Calculated properties

- NaAlAsH [P6_3mc], at 12 GPa: HSE06 V/N 15.0 Å³ per atom
- ZnTe (zinc telluride) [P6_422], -2.4% uniaxial strain along [1-100]: PET-MAD-S 1.6 (machine-learned potential) V/N 25.6 Å³ per atom [experiment: unstrained ZnTe (F-43m): volume 28.22 Å³/atom (diffraction)]
- copper silicide Cu3Si4 [I4/mmm]: PBEsol V/N 13.3 Å³ per atom
- chalcopyrite silver gallium selenide: PET-OMAD-S (machine-learned potential) V/N 24.3 Å³ per atom [experiment: volume 24.26 Å³/atom (diffraction)]
- In2Al4AsSb5 [P3m1]: r²SCAN+SOC V/N 30.1 Å³ per atom
- AgAu5Cd2 intermetallic [I4/mmm]: r2SCAN V/N 18.0 Å³ per atom
- alpha-beryllium oxide: HISS V/N 6.8 Å³ per atom [experiment: volume 6.90 Å³/atom (diffraction)]
- Sn5S2Se2Te [R3m], -2.4% biaxial strain in the (10-10) plane: HSE06 V/N 27.6 Å³ per atom
- niobium titanium platinum selenide NbTiPtSe6 [P3m1]: HSE06+D3(BJ) V/N 20.3 Å³ per atom
- MgAl3 [Fmmm]: PET-OMat-S (machine-learned potential) V/N 17.8 Å³ per atom
- H4SnP2F2 [C2/m]: r²SCAN+D3(BJ) V/N 14.3 Å³ per atom
- Ca2SnO4 (calcium orthostannate) [Pbam]: r2SCAN V/N 13.0 Å³ per atom [experiment: volume 13.02 Å³/atom (diffraction)]
- CoPt2Cu intermetallic [P4/mmm]: r2SCAN V/N 13.4 Å³ per atom
- sodium magnesium chloride Na2MgCl4 [Cmmm]: LDA V/N 22.1 Å³ per atom
- potassium sodium zinc telluride KNaZnTe2 [I-4m2]: PET-OMat-S (machine-learned potential) V/N 32.6 Å³ per atom
- indium gallium selenide In3GaSe4 [R3m], +3% biaxial strain in the (0001) plane: PET-OMAD-S+D3(BJ) (machine-learned potential) V/N 27.2 Å³ per atom
- CuAlI4 [I-4]: PBEsol V/N 35.6 Å³ per atom
- IrRhPt10 intermetallic [C2/m], +1.5% biaxial strain in the (001) plane: r2SCAN V/N 15.2 Å³ per atom
- MgS (magnesium sulfide) [P4_2/mnm]: LDA V/N 22.8 Å³ per atom [experiment: MgS (Fm-3m): volume 17.61 Å³/atom (diffraction)]
- BiScF6 [R-3]: r2SCAN (remark: doubtful) V/N 19.6 Å³ per atom
- SrRh3Zn2 [P6/mmm]: optB88-vdW V/N 17.8 Å³ per atom
- V3C2N [Immm], +1.5% biaxial strain in the (001) plane: HISS V/N 8.7 Å³ per atom
- MgNbZn2 intermetallic [Fm-3m]: r2SCAN V/N 16.2 Å³ per atom
- TaFeRh2 intermetallic [P4/mmm]: BEEF-vdW (remark: doubtful) V/N 14.5 Å³ per atom
- PtRuCuAl3 intermetallic [Pmm2]: HSE06 V/N 16.1 Å³ per atom
- rhenium gallium carbide Re2GaC [P6_3/mmc]: HSE06 V/N 12.3 Å³ per atom
- VNbC2 [P-6m2]: HSE06 V/N 11.7 Å³ per atom
- Zn6S5Se [C2/m]: PBEsol V/N 16.2 Å³ per atom
- Hf2Zr2S3Se5 [P3m1]: r²SCAN+D3(BJ) V/N 24.3 Å³ per atom
- Rb2HOBr [P2_1/m]: HSE06 V/N 27.2 Å³ per atom
- LiI (lithium iodide) [P-3m1], -0.5% uniaxial strain along [1-100]: r²SCAN+D3(BJ) V/N 31.9 Å³ per atom [experiment: unstrained LiI (Fm-3m): volume 27.00 Å³/atom (diffraction)]
- magnesium zinc germanide Mg3Zn5Ge4 [P-43m]: PET-OMAD-S (machine-learned potential) V/N 18.7 Å³ per atom